Calculated properties

Within DFT (LDA), CdCo3Ca2 (space group R-3m, #166) (magnetic configuration: parallel) is found to have a volume per atom of 16.0 A^3/atom. Within DFT-HSE06, CuSr2O2I (space group R-3m, #166) (under biaxial strain of -1.6% in the (0001) plane) is found to have a lattice parameter a of 4.021 Å, a c lattice constant of 30.30 Å, a density of 4.670 g/cm3, a mean distance to the closest neighbouring atom of 2.288 Å, a minimum first-shell coordination distance d_min of Sr of 2.417 Å and a d_max from Sr to its first coordination shell of 2.417 Å. Within PBEsol+SOC, NiAg (space group Pmma) (spins ferromagnetic) is found to have a DOS within ~0.4 eV of E_F of 1.509 states/eV per atom, a largest single-site spin moment (m_max) of 0.263 μ_B and a maximum absolute m_orb over all atomic sites of 0.037 μ_B. Within rVV10, C11H15AgCl2N2O2 (space group P1, #1) (remark: doubtful: the cell isn't fully relaxed) is found to have a volume per atom of 9.9 A^3/atom. Within rVV10, GeF4 (space group C2/c, #15) (under biaxial strain of +3% in the (010) plane) is found to have a volume per atom of 14.8 A^3/atom. When unstrained GeF4 (I-43m) is measured, the volume is 16.50 Å³/atom (diffraction). Ni8Pd2CoMn (space group P-1, #2) (under biaxial strain of +2.4% in the (001) plane) was studied in DFT-PBEsol, where its volume per atom equals 11.7 A^3/atom. Within MGGAC, Hg3Cd2S2Te3 (space group Cm, #8) is found to have a calculated E_g^dir of 0.574 eV. Within B3PW91, ScBiO3 (space group Cc) (+0.75% uniaxial strain along [001]) is found to have a calculated E_g^dir of 4.347 eV. Within MACE-MPA-0 (machine-learned potential), GaAu2Te3 (space group Cc, #9) is found to have a G_H of 14.40 GPa, a Hill Young's modulus E_H of 39.22 GPa, a VRH Poisson's ratio of 0.362, a polycrystalline longitudinal elastic wave velocity v_l of 2.975 km/s, a polycrystalline transverse sound velocity of 1.385 km/s and a Debye temperature from elastic wave velocities of 147.5 K. Within HSE06+BSE, C5H10N2Se2 (space group C2/c) (on the lattice of C5H10N2S2) is found to have a binding energy E_b of the lowest-energy direct exciton of 1.316 eV. Within optB88-vdW, Ir3CuZn4 (space group Fmmm) is found to have a DOS within ~0.4 eV of E_F of 0.415 states/eV per atom. O (space group P41212, #92) (at 4 GPa) was studied in LC-ωPBE, where its largest single-site spin moment (m_max) equals 0.826 μ_B. Within DFT-PBEsol, In2B2Al3As7 (space group R3m, #160) is found to have a volume per atom of 21.7 A^3/atom. Within MACE-MPA-0 (machine-learned potential), Mn2BaAs2 (space group I4/mmm, #139) (under biaxial strain of +2% in the (100) plane) is found to have an E_strain of 6.024 meV atom⁻¹ and a direction-averaged in-plane stress σ_ip (positive for tension) of 2.215 GPa. Within vdW-DF2, HgCaAs (space group P63/mmc, #194) is found to have a volume per atom of 27.7 A^3/atom. Within DFT-HSE06, Ba3AlO4F (space group I4/mcm) is found to have a calculated E_g^dir of 5.512 eV.